{"formula": "L21 TiAlRu2", "xc": "r2SCAN", "atomic volume [A^3/atom]": 14}
{"formula": "TiO2-II", "sg": "Pbcn", "case": "-1.5% uniaxial strain along [001]", "xc": "PBEsol", "atomic volume [A^3/atom]": 10, "expt.": "unstrained TiO2 (P42/mnm): volume = 10.38 Å³/atom (diffraction)"}
{"formula": "NaAlTe2", "sg": "I4/mcm", "case": "+1.5% uniaxial strain along [100]", "xc": "PBE+D4", "atomic volume [A^3/atom]": 28}
{"formula": "Cd2SeTe", "sg": "No. 160", "xc": "Stillinger-Weber (force field)", "atomic volume [A^3/atom]": 31}
{"formula": "NaZnF3", "sg": "Cmcm", "case": "at 16 GPa", "xc": "MACE-MPA-0 (machine-learned potential)", "atomic volume [A^3/atom]": 10, "expt.": "NaZnF3 (Pnma) at ambient pressure: volume = 11.72 Å³/atom (293 K, diffraction)"}
{"formula": "Er6Fe16Si7", "sg": "Fm-3m", "xc": "PBE", "atomic volume [A^3/atom]": 14}
{"formula": "TaNb4C5", "sg": "C2/m", "xc": "r2SCAN", "atomic volume [A^3/atom]": 11}
{"formula": "Pb3Ti3WO12", "sg": "No. 146", "xc": "PBEsol", "atomic volume [A^3/atom]": 18}
{"formula": "Ag2Se", "sg": "No. 225", "xc": "PET-OMAD-S (machine-learned potential)", "atomic volume [A^3/atom]": 21, "expt.": "Ag2Se (P212121): volume = 19.80 Å³/atom (diffraction)"}
{"formula": "ScTaO4", "sg": "No. 119", "case": "under uniaxial strain of -3% in the [100] direction", "xc": "AM05", "atomic volume [A^3/atom]": 13}
{"formula": "WP", "sg": "No. 187", "case": "under uniaxial strain of +2% in the [11-20] direction", "xc": "rVV10", "atomic volume [A^3/atom]": 15, "expt.": "unstrained WP (Pnma): volume = 14.39 Å³/atom (diffraction)"}
{"formula": "Pd2GeBi", "sg": "No. 8", "case": "at 5 GPa", "xc": "PBE", "atomic volume [A^3/atom]": 19}